DFT results

Bi₃SbTe₆, free-standing 2D crystal
functional: PBE
cell parameter a: 4.388 Å
b: 7.607 Å
vertical distance between the top and bottom atoms: 7.552 Å

ordered KCl₀.₆Br₀.₄ [C2/m]
functional: PBE
bulk elastic modulus: 15 GPa

AgHfRbTe₃ [P2₁/m]
functional: PBEsol
volume: 31 A^3/atom
measured: volume 31.51 Å³/atom (diffraction)

Bi2FeAlO6 [R3], Cd substituting for Bi (site 2 of 2), 1 in 6
functional: PBE
cell parameter a: 5.477 Å
lattice parameter c: 13.50 Å
mean dopant-site bond length (CN = 6): 2.394 Å
relative change in volume per atom: -4.693 %

CrSiTe3 [R-3], sheet, 2 layers
functional: r2SCAN+rVV10
EA: 4.5 eV

O₆Pb₂TiZr [Pm], neutral point defect V_O (next to 2 Ti), supercell size: 30 atoms, reference: pure elements
functional: MACE-MPA-0 (machine-learned potential)
remark: doubtful: it relaxed to a cell whose proportions differ from the given one's by over 8%
E_f: 4.6 eV

2H-Si₀.₅Ge₀.₅, point defect Al_Si, substitution level 1/18
functional: PBEsol
cell parameter a: 3.914 Å
lattice parameter c: 6.493 Å
mean dopant-site bond length (CN = 4): 2.451 Å
relative change in volume per atom: 0.532 %

O₄SiZn₂ [Pbam]
functional: rigid-ion Morse (force field)
wavenumber of the lowest-lying optical phonon at the Brillouin zone centre (negative if imaginary): 99.46 cm⁻¹

Cu2Al3 [C2/m], (010) surface, 4.4 Å film
functional: r2SCAN
mean density of states in a window of roughly ±0.2 eV centred on EF: 0.366 states/eV per atom

AlNZr₂ [P6₃/mmc], (101̄0) slab, film thickness 8.4 Å
functional: PBEsol
mean density of states in a window of roughly ±0.2 eV centred on EF: 0.706 states/eV per atom

Br₄Nb₂SSe₃ [Cm]
functional: PBE+D3(BJ)
orientationally averaged effective hole mass (harmonic average): 1.632 m0
shear modulus (VRH average): 16.09 GPa
Hill Young's modulus EH: 40.21 GPa
frequency of the highest optical mode at Γ in the computed cell: 457.8 cm⁻¹
ΔE_mix vs. C2/m NbSe₂Br₂ and C2/m NbS₂Br₂: 4.448 meV per atom
Poisson's ratio (Voigt–Reuss–Hill average): 0.250

Ag₂BaS₂ [P3̄m1]
functional: HSE06@PBE
theoretical energy gap: 1.9 eV

SrCdSnH2 [P3m1], (11-20) surface, 11.9 Å film
functional: HSE06
valence band maximum below the vacuum level: 4.5 eV

ordered CdS₀.₅Se₀.₅ [Pm], neutral point defect S_Se (site 4 of 4), supercell size: 32 atoms, reference: pure elements
functional: PBE
E_f: -0.1 eV

Cd2SeTe [P3m1]
functional: PBEsol
theoretical energy gap: 0.2 eV

GeSi₃Sn₂ [P3m1]
functional: GFN1-xTB (tight binding)
shear modulus (VRH average): 25.83 GPa
Hill Young's modulus EH: 68.53 GPa
elastic constant C11: 101.0 GPa
elastic constant C12: 48.14 GPa
elastic constant C13: 44.30 GPa
elastic constant C33: 117.7 GPa

L12 FePd₃, (1 1 1) slab, film thickness 4.5 Å
functional: PBE
surface energy per unit area: 1.4 J/m²

GeNiPt [I4̄m2], (1 0 0) slab, film thickness 5.8 Å
functional: PBEsol
remark: doubtful
mean density of states in a window of roughly ±0.2 eV centred on EF: 0.381 states/eV per atom

MoSe₂, free-standing 2D crystal
functional: PBEsol
theoretical energy gap: 1.5 eV

CrCsS₂ [R3̄m], (112̄0) slab, film thickness 7.3 Å
functional: r2SCAN
surface energy per unit area: 0.4 J/m²

Sb₂SeTe₂ [P1], neutral point defect V_Te (site 1 of 4), supercell size: 30 atoms, reference: pure elements
functional: r2SCAN+D3(BJ)
E_f: 1.4 eV

β-GaS [P6₃/mmc], free-standing 2D crystal, 2L
functional: LDA
valence band maximum below the vacuum level: 6.0 eV
measured: GaS (P63/mmc): ionisation energy 6.5 eV (ultraviolet photoemission in ultrahigh vacuum)

CdSe₂Te₂Zn₃ [Cmm2]
functional: r2SCAN
density ρ: 5.528 g/cm^3
mean nearest-neighbour distance: 2.551 Å
cell parameter a: 8.490 Å
b: 8.539 Å
lattice parameter c: 5.980 Å
mean bond length at the Te site for 4-fold coordination: 2.667 Å

BiGeSbTe₄, neutral point defect V_Te (next to 3 Bi and 3 Ge) in a sheet, periodic cell with 28 atoms
functional: PBE
remark: doubtful
valence band maximum below the vacuum level: 5.1 eV